Computed values

Formula & Space group & Case & Functional & Calculated VBM–CBM gap [eV] & experimental value \\
\hline
MgZnO$_2$ & Pmc2$_1$ & - & DFT-PBEsol & 2.05 & Mg0.5Zn0.5O (alloy): band gap = 4.5 eV (film, metastable solid solution) \\
AlIn$_3$Sb$_2$Bi$_2$ & Fmm2 & +2% uniaxial strain parallel to [010] & DFT-PBE & 0.00 & - \\
HfSiO4 & Cmmm & +1.2% biaxial strain in the (100) plane & GW (G0W0 from PBE) & 3.70 & unstrained HfSiO4 (amorphous): band gap = 6.0 eV \\
Mg3CdHgSSe4 & Pm & +1.2% biaxial strain in the (001) plane & HSE06@PBE & 1.53 & - \\
rubidium hexafluorostannate (Rb$_2$SnF$_6$) & P$\bar{3}$m1 & fixed Cs$_2$SnF$_6$ cell & DFT (LDA) & 4.90 & - \\
tetragonal strontium hafnate & - & - & HSE06@PBE & 5.84 & SrHfO3 (cubic perovskite, Pm-3m): band gap = 6.1 eV \\
calcium telluride (CaTe) & P6$_3$/mmc & - & hybrid DFT (HSE06) & 2.36 & CaTe (Fm-3m): optical gap = 4.1 eV \\
Ga$_4$AlN$_5$ & I$\bar{4}$ & - & HSE06@PBE & 3.51 & Al0.2Ga0.8N (alloy, P63mc): optical gap = 3.88 eV (film, 298 K, n-type, on sapphire, transmission cut-off near 320 nm, optical transmission) \\
GeSn$_5$N$_8$ & Pm & - & hybrid DFT (HSE06) & 1.70 & - \\
lanthanum aluminate (LaAlO$_3$) & I4/mcm & +2% uniaxial strain parallel to [001] & DFT-PBEsol & 3.20 & unstrained LaAlO3 (perovskite): band gap = 5.6 eV (d-state bandgap) \\
Zr$_3$Si$_3$N$_8$ & Imm2 & - & DFT (r2SCAN) & 1.35 & - \\
Al$_2$NP & Amm2 & - & PBE+D3(BJ) & 0.00 & - \\